First-principles data

Formula; Space group; Case; Method; Remark; Result; experiment
plutonium monosulphide; Fm-3m, cubic; -; DFT (r2SCAN); -; "mean density of states in a window of roughly ±0.4 eV centred on EF 1.724 states/eV per atom; degree of spin polarisation around EF 87.21 %; largest on-site spin moment 5.072 Bohr magnetons"; -
Mg2RhAl3; P6_3/mmc, hexagonal; -; PET-OMat-S (machine-learned potential); without LO-TO splitting; highest phonon wavenumber at q = 0 (without LO–TO splitting) 467 cm^-1; -
Au5Cu3; P4/mmm; -; rev-vdW-DF2; -; mean density of states in a window of roughly ±0.4 eV centred on EF 0.305 states/eV per atom; -
Ir2Rh; Immm, orthorhombic; Fe atom occupying a Rh lattice site (Fe_Rh), substitution level 1/9; DFT (r2SCAN); -; "mean density of states in a window of roughly ±0.4 eV centred on EF 0.964 states/eV per atom; degree of spin polarisation around EF 5.66 %; largest on-site spin moment 3.166 Bohr magnetons"; -
Cs2CuAuBr6(100) surface; I4/mmm, tetragonal; 3.8 Å thick; DFT (PBEsol); -; surface energy per unit area 0.16 J/m2; -
ordered ZnAl0.5In0.5NO; Pc, monoclinic; -; DFT (r2SCAN); -; "mean bond length at the Al site for 4-fold coordination 1.881 Å; mean bond length at the In site for 4-fold coordination 2.113 Å"; -
ZnHf2O5; Cmcm, orthorhombic; -; DFT (r2SCAN); -; heat of formation -3.28 eV atom⁻¹; -
ordered Mg0.2Hg0.4Zn0.4Te(100) surface; Imm2, orthorhombic; 6.7 Å thick; DFT (r2SCAN); -; calculated band gap 1.22 eV; -
Nb2Rh2InSb; I-42d; -; DFT (PBEsol); -; heat of formation -0.43 eV atom⁻¹; -
La3PdZn(110) surface; C2/m, monoclinic; 10.4 Å thick; DFT (r2SCAN); -; surface energy per unit area 0.93 J/m2; -
Ta2Se3(110) surface; P2_1/m, monoclinic; 5.9 Å thick; DFT (PBEsol); -; surface energy per unit area 0.46 J/m2; -
V2Pt3S3Se7; -; sheet; DFT (r2SCAN); -; "cell length a 3.577 Å; b lattice parameter 29.85 Å; vertical height h between the lowest and highest atoms 3.485 Å"; -
Ga8BiSe7; C2/m, monoclinic; short dopant–dopant distance; r2SCAN+D3(BJ)-ATM; doubtful; calculated widest band gap in the vicinity of the Fermi level 0.474 eV; -
η-AuSn4; Ccce, orthorhombic; -; DFT (r2SCAN); -; "cell length a 6.493 Å; b lattice parameter 12.04 Å; c lattice constant 6.535 Å; ρ_calc 8.737 g/cm^3; mean nearest-neighbor separation 2.892 Å; min. internuclear distance 2.892 Å"; "a = 6.516 Å (298 K, Bond X-ray diffractometry, on the paper's own axes); AuSn4 (η, PtSn4 type, Aea2): density 9.2 g/cm³"
RhPd4Zn5; P4/mmm; -; DFT (PBEsol); -; "mean density of states in a window of roughly ±0.2 eV centred on EF 0.271 states/eV per atom; C11 184.6 GPa; C12 188.1 GPa; C13 145.5 GPa; C33 238.9 GPa; C44 95.07 GPa"; -
Sc4GeO8; C2/m, monoclinic; -; DFT (r2SCAN); doubtful; hole effective mass (harmonic mean over directions) 6.700 mₑ; -
Rh3Pt; P6_3/mmc, hexagonal; neutral Rh antisite on the Pt site (Rh_Pt), 24-atom supercell; r2SCAN+SOC; -; mean density of states in a window of roughly ±0.4 eV centred on EF 1.708 states/eV per atom; -
FeBi2HfO6(010) surface; P2_1/c, monoclinic; 6.0 Å thick; DFT (r2SCAN); -; calculated band gap 0.60 eV; -
YRuSn2(001) surface; Cmcm, orthorhombic; 3.7 Å thick; DFT (PBEsol); -; electron work function 4.14 eV; -
La4Te3S; R-3m; Y substituting for La (next to 6 Te), 1 in 16; DFT (PBEsol); -; mean density of states in a window of roughly ±0.4 eV centred on EF 0.621 states/eV per atom; -
TiNiAl2; -; (001) film, about 12 Å thick, orientation given in the ordered crystal's axes, with copper in place of the outermost aluminum; DFT (r2SCAN); -; mean density of states in a window of roughly ±0.2 eV centred on EF 0.528 states/eV per atom; -
Ti4RuAlN2; P-6m2, hexagonal; -; hybrid DFT (HSE06); -; mean density of states in a window of roughly ±0.2 eV centred on EF 0.435 states/eV per atom; -
FeVO4; I-4m2; W substituting for V, 1 in 4; DD-RSH-CAM; -; "calculated widest band gap in the vicinity of the Fermi level 2.582 eV; calculated HOMO-LUMO energy gap ΔEHL 2.157 eV; total magnetic moment per cell 1 Bohr magnetons; largest on-site spin moment 4.204 Bohr magnetons"; undoped FeVO4 (phase I, P-1): band gap 2.1 eV
Ta5AlSi2; I4/mcm, tetragonal; neutral interstitial H atom (H_i), 32-atom supercell; DFT (r2SCAN); -; mean density of states in a window of roughly ±0.4 eV centred on EF 0.258 states/eV per atom; -
KZrTe2(11-20) surface; R3m, rhombohedral; 8.1 Å thick; DFT (r2SCAN); -; calculated band gap 0.00 eV; -
TiNi3Si8; C2/m, monoclinic; Al atom occupying a Si lattice site (Al_Si) (site 2 of 4), substitution level 1/24; hybrid DFT (HSE06); -; substitutional energy -0.90 eV; -
Ca3Ga2O6(101) surface; I4/mmm, tetragonal; 7.4 Å thick; DFT (PBEsol); -; surface energy per unit area 0.79 J/m2; -
In3BiSe; P21/m; (100) surface, 6.5 Å film; HSE12; -; calculated band gap 0.00 eV; -
BeZnTe2(11-20) surface; P3m1, trigonal; 6.2 Å thick; HSE12s; -; calculated band gap 2.52 eV; -
ruthenium oxide; Pa-3, cubic; -; hybrid DFT (HSE06); -; mean density of states in a window of roughly ±0.4 eV centred on EF 0.288 states/eV per atom; -
Sc5Ni2Bi; I4/mcm; neutral Sc interstitial, 32-atom cell, from the pure elements; hybrid DFT (HSE06); doubtful: it includes the strain energy of another functional's geometry; E_form 2.43 eV; -
Li2RaGeSe4; I-42m, tetragonal; -; DFT (PBEsol); -; K0 36 GPa; -